DFT results

Q: What does r²SCAN+SOC give for the silver zinc aluminum telluride Ag2ZnAlTe4 [Aem2, no. 39] (remark: doubtful: it includes the strain energy of another functional's geometry)?
A: The energy of formation is -0.32 eV/atom.

Task: estimate the CAM-B3LYP result for C20H17N3O3 [P1, no. 1] (at 1 gigapascals).
Answer: calculated band gap 6.88 eV

Q: What does DFT-r2SCAN give for the Rh-Cu compound Rh2Cu3 [R-3m, no. 166]?
A: The volume is 12.6 Å³/atom.

Task: estimate the TM result for the Pt-Sn compound PtSn4 [Ccce, no. 68] ([010], [001] shear strain component = +2.25%).
Answer: density of states within about 0.2 eV of the Fermi level 0.314 states/eV per atom

Task: estimate the M06-SX result for the tin sulfide SnS [P21/m, no. 11].
Answer: calculated band gap 0.86 eV
In the lab, SnS (alpha-SnS, orthorhombic Pnma) shows a band gap of 1.05 eV.

Task: estimate the DFT-r2SCAN result for ordered AlGaS0.5Te2.5 [Cm, no. 8].
Answer: mean electron mass 0.27 m_e

Q: What does DFT (LDA) give for In5GaAs4Sb2 [P3m1] (remark: doubtful: it includes the strain energy of another functional's geometry)?
A: The energy of formation is -0.13 eV/atom.

Task: estimate the DFT-r2SCAN result for the Hf-Ta compound Hf2Ta5 [I4/mmm, no. 139].
Answer: density of states within about 0.2 eV of the Fermi level 1.410 states/eV per atom

Q: What does DFT-PBEsol give for ordered SnS0.2Se0.6Te0.2 [R3m, no. 160]?
A: The energy of formation is -0.41 eV/atom.

Q: What does SG4 give for the indium gallium nitride In5Ga2N7 [R3m, no. 160] (remark: without LO-TO splitting)?
A: The top optical phonon is 658 cm-1.

Task: estimate the DFT (LDA) result for GeSb2Se2Te2 [R-3m, no. 166].
Answer: density of states within about 0.2 eV of the Fermi level 0.458 states/eV per atom

Task: estimate the r²SCAN-L result for SnNS3 [R-3, no. 148].
Answer: density of states within about 0.2 eV of the Fermi level 0.265 states/eV per atom

Q: What does PET-OMat-S (machine-learned potential) give for LaAu [Pm-3m]?
A: The volume is 27.2 Å³/atom.

Q: What does TPSS give for Ba2CoZnO2S2 [P3m1, no. 156]?
A: The calculated band gap is 1.08 eV.

Q: What does DFT-r2SCAN give for Ru2Ni [C2/m]?
A: The volume is 12.6 Å³/atom.

Task: estimate the DFT-PBEsol result for Zr4NbCN4 [R3m] (+1.2% biaxial strain in the (0001) plane).
Answer: energy relative to the unstrained cell 5.139 meV/atom and mean in-plane stress, positive in tension 5.898 GPa

Task: estimate the r²SCAN+D3(BJ) result for C12H16CdN2O8 [C2/m, no. 12].
Answer: calculated band gap 3.69 eV

Task: estimate the optB88-vdW result for the Ag-Co-Ni compound AgCo4Ni3 [P3m1, no. 156] ((0001) plane strained biaxially by -2.25%, remaining dimensions unchanged).
Answer: calculated band gap 0.00 eV

Task: estimate the PET-OMAD-S (machine-learned potential) result for Rh10SnGe5 [Pm].
Answer: bulk modulus 186 GPa

Task: estimate the DFT-HSE06 result for PtSeO4 [Cmcm, no. 63].
Answer: lattice constant a 6.511 Å, lattice constant b 6.905 Å, lattice constant c 6.362 Å, density 7.850 g/cm³, mean distance to the nearest neighbour 1.844 Å and shortest distance from O to its first shell of neighbours 1.682 Å

Task: estimate the TPSS result for CsMg3ZnPAs2 [Pmm2, no. 25].
Answer: mean electron mass 0.28 m_e

Task: estimate the DFT-r2SCAN result for the Co-Zn compound Co3Zn [R-3m, no. 166].
Answer: net moment 1.30 μB/atom

Q: What does DFT-r2SCAN give for HgAg5Zn2 [I4/mmm]?
A: The density is 10.53 g/cm³, the mean distance to the nearest neighbour is 2.816 Å, the lattice constant a is 6.602 Å, the lattice constant c is 6.298 Å and the mean distance from the Hg site to its 14 nearest neighbours is 3.002 Å.

Task: estimate the DFT (LDA) result for the Nb-Ir compound Nb3Ir2 [P4/mmm, no. 123] (remark: doubtful: it includes the strain energy of another functional's geometry).
Answer: energy of formation -0.38 eV/atom